Computed values

[PET-OMAD-S (machine-learned potential)] Na₆ZnSb₂ (C2/m): formation energy from the elements = -0.24 eV/atom
[rev-vdW-DF2] TiSiC₂ (R3m) (remark: without LO-TO splitting): highest Γ-point phonon frequency = 742 1/cm
[PBEsol] Sc₂GaN₃ (P3̄m1), biaxial ε_∥ = +1%, (0001) plane (remark: without LO-TO splitting): highest Γ-point phonon frequency = 636 1/cm
[PBEsol] BaSr₂O₃ (P3̄m1), -3% strain along the [0001] axis, no transverse cell relaxation: wavenumber of the lowest-lying optical phonon at the Brillouin zone centre (negative if imaginary) = 72.80 1/cm
[r2SCAN] Ga (Cmce): atomic volume = 19.2 Å³/atom [experimental value: volume 19.59 Å³/atom (diffraction)]
[PBEsol] Ruddlesden-Popper strontium orthotitanate (I4/mmm), pressure: 6 GPa (remark: doubtful): m_e* = 0.57 m_0
[r2SCAN] TiTaRuCo (P4mm): theoretical electronic band gap = 0.00 eV
[PBE] Hf₂ZrSiS₈ (Cm): average first-shell bond length around the S site = 2.457 angstrom
[vdW-DF-C09] O3Br, sheet: electron affinity = 7.33 eV
[PBEsol] BST50 (BaSrTi₂O₆) (P4/mmm): atomic volume = 12.2 Å³/atom
[r2SCAN] In4Ga2P3As3 (Cm), +5.4% shear strain between [001] and [010]: average nearest-neighbour interatomic distance = 2.477 angstrom, shortest center-to-vertex distance in the Ga coordination polyhedron = 2.377 angstrom, distance from gallium to the furthest atom in its first coordination sphere = 2.487 angstrom
[PET-MAD-S 1.6 (machine-learned potential)] Cu₂NbN₂Br (P6̄m2), biaxial ε_∥ = +4.5%, (101̄0) plane: atomic volume = 13.7 Å³/atom